Calculated properties

r2SCAN predicts that the (010) face of Cu7 Ga2 Zn2 (space group Imm2) (film thickness 16.2 Å) has a work function Φ of 4.41 eV.
PBEsol gives a Bi dopant on a Te site in Cd3 Hg1 Te4 (space group I-42m) (site fraction 1/16) a substitution energy E_sub of 1.56 eV.
rVV10 predicts that a S dopant on a Te site in I1 Sb1 Te1 (space group C2/m) (site fraction 1/12) has a substitution energy E_sub of -0.35 eV.
PBEsol+DMFT predicts that the (110) face of Al1 Ni1 Rh2 (space group Fm-3m) (film thickness 6.2 Å) has a calculated E_gap of 0.00 eV.
r2SCAN predicts that the (010) face of Au3 Cu1 Ga2 (space group Pmmn) (film thickness 10.7 Å) (remark: doubtful) has a work function Φ of 4.54 eV.
MS1 predicts that a neutral In vacancy (next to 2 Al and 10 In) in In7Al (space group Fm-3m) (32-atom cell, Al-rich) (remark: doubtful: it includes the strain energy of another functional's geometry) has a defect formation enthalpy ΔH_f of 0.19 eV.
In the lab, undoped Ag2 Ge1 S3 (Cmc21) shows a band gap of 1.98 eV (optical absorption edge). HSE06 predicts that an O dopant on a S site (next to 2 Ag and 2 Ge) in Ag2 Ge1 S3 (space group Cm) (site fraction 1/18) has a calculated width of the largest electronic gap close to E_F of 1.766 eV and a calculated E_gap (HOMO-LUMO) of 1.766 eV.
PBEsol predicts that a Gd dopant on a Bi site (6-fold site) in beta-BiNbO₄ (site fraction 1/4) has a lattice parameter a of 5.455 Å, a b-axis lattice constant of 7.620 Å, a lattice constant c of 7.767 Å, an average distance from the dopant site to its 6 nearest neighbors of 2.349 Å and a ΔV/V (per-atom volumes) of -1.968 %.
PBEsol predicts that the (100) face of Ge1 O4 Ti1 (space group I-4m2) (film thickness 7.4 Å) has a calculated E_gap of 3.12 eV.
HSE06 predicts that the (110) face of Fe3 Pd2 Pt1 (space group Pmmm) (film thickness 4.3 Å) has a calculated E_gap of 0.00 eV.
mBEEF predicts that Fr2 Te3 Zn2 (space group C2/m) has an average electron effective mass of 0.38 m0.
PET-OMAD-S (machine-learned potential) gives a Ta dopant on a Nb site in C2 N2 Nb1 Zr3 (space group R-3m) (site fraction 1/4) a substitution energy E_sub of -0.20 eV.
r²SCAN+D3(BJ) predicts that a Ca dopant on a Rb site (next to 3 Cu, 4 K, 4 Rb and 3 Sb) in Cu1 K2 Rb3 Sb2 (space group R-3m) (site fraction 1/12) has a M_tot per cell of 1 μB and a largest local spin magnetic moment μ_spin of 0.162 μB.
MACE-MPA-0 (machine-learned potential) gives In2SbP (space group P-4m2) an average volume per atom of 31.2 Å^3/atom.
Experimentally, undoped Ca1 I2 (P-3m1) has a band gap of 6.0 eV. HSE06+D3(BJ) predicts that a neutral Ca monovacancy in Ca1 I2 (space group R-3m) (calculated in a cell of 36 atoms) (remark: doubtful: a hybrid seldom loses a moment, so this one has probably kept a false state from its start) has a calculated width of the largest electronic gap close to E_F of 4.229 eV, a calculated E_gap (HOMO-LUMO) of 0.196 eV, a M_tot per cell of 0.000 μB and a largest local spin magnetic moment μ_spin of 0.120 μB.
LDA predicts that P substituting for Te in NiTe (space group R3m) (1 in 15) (remark: doubtful: it includes the strain energy of another functional's geometry) has a substitution energy E_sub of -0.13 eV.